Calculated properties

Task: estimate the PET-MAD-S 1.6 (machine-learned potential) result for ordered Ta$_{0.5}$Nb$_{0.5}$P in Cm, no. 8 (external pressure of 12 GPa).
Answer: average volume per atom 15 Å3/atom

Task: estimate the HSE06@PBE result for Na2SnO2 in P212121.
Answer: calculated smallest direct gap 3.258 eV

Q: What does DFT-r2SCAN give for MnP-type FeP in Pnma (+4.5% biaxial strain in the (001) plane) (remark: doubtful)?
A: The mean density of states in a window of roughly ±0.2 eV centred on E$_{F}$ is 0.112 states/eV per atom.

Task: estimate the SevenNet-l3i5 (machine-learned potential) result for AgInTe$_{2}$ in P$\bar{4}$m2, no. 115.
Answer: average volume per atom 35 Å3/atom
In the lab, AgInTe2 (I-42d) shows a volume of 33.02 Å³/atom (diffraction).

Task: estimate the rev-vdW-DF2 result for CrMoO6 in P21/m (-2.25% biaxial strain in the (001) plane, other dimensions held).
Answer: conduction-band effective mass 1.30 m0

Q: What does DFT-PBE give for a sheet of HfSnSeS3 (remark: doubtful: the gap is so narrow that the bands may be inverted)?
A: The hole conductivity effective mass (directional harmonic mean) is 0.422 m0.

Q: What does DFT-PBE give for SnO2 in C2221?
A: The calculated smallest direct gap is 2.050 eV.
In the lab, SnO2 (P42/mnm) shows a band gap of 3.5 eV (n-type electrode).

Task: estimate the DFT-r2SCAN result for WMoS4 in Pm (+2.25% biaxial strain in the (001) plane, other dimensions held).
Answer: hole conductivity effective mass (directional harmonic mean) 0.585 m0

Q: What does DFT-PBEsol give for L12 ScPd$_{3}$ in Pm$\bar{3}$m, no. 221?
A: The crystal density is 9.847 g cm⁻³, the nearest-neighbor distance averaged over all atoms is 2.790 Å, the lattice parameter a is 3.945 Å and the mean distance between the scandium site and the 12 closest atoms is 2.790 Å.
As measured, it has a = 3.969 Å (diffraction).

Q: What does DFT-PBE give for CoAl$_{2}$ in P$\bar{3}$m1, no. 164?
A: The lowest zone-center optical phonon frequency (negative if imaginary) is 172.0 cm^-1.

Q: What does optB88-vdW give for Cd2Zn2S3Te in P3m1?
A: The calculated energy gap is 0.0 eV.

Task: estimate the PET-OMat-S (machine-learned potential) result for FeCoSi$_{4}$ in R$\bar{3}$m, no. 166.
Answer: E$_{form}$ -0.3 eV atom⁻¹

Q: What does DFT (LDA) give for Pt3NiGe2Si2 in Pm (-3% biaxial strain in the (001) plane)?
A: The mean density of states in a window of roughly ±0.2 eV centred on E$_{F}$ is 0.308 states/eV per atom.

Task: estimate the vdW-DF-cx result for CuMnO$_{2}$ in P$\bar{1}$, no. 2.
Answer: average volume per atom 11 Å3/atom
As measured, CuMnO2 (C2/m) has a volume of 11.38 Å³/atom (diffraction).

Q: What does DFT-PBEsol give for half-Heusler TiRuSb?
A: The calculated energy gap is 0.0 eV.

Q: What does GLLB-SC give for TiSi$_{2}$GeO$_{8}$ in P$\bar{1}$, no. 2?
A: The hole conductivity effective mass (directional harmonic mean) is 1.621 m0.